Computed values

## WC-type TaC (P-6m2)
r2SCAN results
density of states within about 0.2 eV of the Fermi level: 0.778 states/eV per atom
mean Fermi velocity: 3.850 10⁵ m/s

## TiSnN2 (R-3m, #166)
MACE-MPA-0 (machine-learned potential) results
elastic constant C11: 237.7 GPa
elastic constant C12: 87.99 GPa
elastic constant C13: 62.45 GPa
elastic constant C33: 216.9 GPa
elastic constant C44: -16.21 GPa

## LaYO3 (P3m1)
PBE results
volume: 15.3 Å³ per atom

## GeSc2SeTe3 (Imm2), at 1 GPa
PBE results
volume: 27.7 Å³ per atom

## AlMgSi (P4/nmm, #129)
SevenNet-l3i5 (machine-learned potential) results
shear modulus (Hill average): 5.54 GPa
Young's modulus (Hill average): 16.11 GPa
elastic constant C11: 76.05 GPa
elastic constant C12: 45.17 GPa
elastic constant C13: 49.54 GPa
elastic constant C33: 90.77 GPa

## TaNbMo3 (R3m), +3.6% uniaxial strain along [1-100]
r2SCAN results
volume: 16.7 Å³ per atom

## Ta2O5 (Cmmm, #65), biaxial ε_∥ = +1%, (001) plane
PBEsol results
lattice constant a: 3.884 Å
lattice constant b: 13.15 Å
lattice constant c: 3.861 Å
density: 7.443 g/cm³
mean distance to the nearest neighbour: 1.949 Å
shortest distance from Ta to its first shell of neighbours: 1.921 Å
observed: unstrained Ta2O5 (α, tetragonal): density = 8.37 g/cm³

## TiZrHf2O8 (Cm, #8), at 2 GPa
r2SCAN results
calculated band gap: 3.36 eV

## GeSb2SeTe3 (Imm2, #44)
PET-OMat-S (machine-learned potential) results
remark: without LO-TO splitting
highest zone-center phonon: 208 cm⁻¹

## In2GeSiO7 (Cm), -0.75% biaxial strain in the (001) plane
PET-MAD-S 1.6+D3(BJ) (machine-learned potential) results
volume: 12.3 Å³ per atom

## GeSi2C2Sn (Cm, #8), biaxial ε_∥ = +1.5%, (100) plane
PBE results
volume: 15.9 Å³ per atom

## Ni2FeMn (Pmmm, #47), (100) plane strained biaxially by +2%, remaining dimensions unchanged
RPBE results
density of states within about 0.2 eV of the Fermi level: 0.777 states/eV per atom
spin polarisation near the Fermi level: -51.81 %
largest spin moment on one atom: 3.351 μB

## τ-boride Ni21Nb2B6
PBE results
largest spin moment on one atom: 0.000 μB

## GeSi2N4 (Cc, #9), biaxial ε_∥ = +0.5%, (010) plane
PBE results
volume: 10.5 Å³ per atom

## alpha-cristobalite SiO2 (P4_12_12, #92), +1.12% shear deformation between [110] and [001]
PBEsol results
calculated smallest direct gap: 5.547 eV
observed: unstrained SiO2 (P42/mnm): optical gap = 8.75 eV (single crystal, 290 K, optical absorption threshold)

## beta-Co
PW91 results
elastic constant C12: 194.4 GPa
elastic constant C44: 151.8 GPa
largest spin moment on one atom: 1.673 μB
observed: C12 = 160 GPa (298 K), C44 = 92 GPa (298 K); Co (cubic close-packed (fcc), nanocrystalline, Fm-3m): ordered moment = 1.8 μB (film, 21.6 nm, for Co, 300 K, SQUID magnetometry)

## MgZnS2 (R-3m)
SevenNet-0 (machine-learned potential) results
formation energy: -0.95 eV per atom

## TiSiO4 (Cmmm, #65), biaxial ε_∥ = -1.6%, (010) plane
rigid-ion Morse (force field) results
remark: without LO-TO splitting
highest zone-center phonon: 983 cm⁻¹

## AsTaO4 (Cmmm, #65)
r2SCAN results
calculated band gap: 1.01 eV

## RuZrPb2O6 (P4mm, #99), at 7.5 GPa
SevenNet-l3i5 (machine-learned potential) results
volume: 13.2 Å³ per atom

## Ruddlesden–Popper Nb2SrLi2O7 (I4/mmm, #139), uniaxial [001] strain of +1%
HSE06@PBE results
calculated smallest direct gap: 3.945 eV

## Cr3Se4, 2D slab
LDA results
work function: 5.14 eV

## Ti4NbZr3Si8 (Pmm2, #25)
revPBE results
density of states within about 0.4 eV of the Fermi level: 0.577 states/eV per atom

## VSe2, 2D slab
MACE-MPA-0 (machine-learned potential) results
mean in-plane Young's modulus of the sheet: 75.07 N/m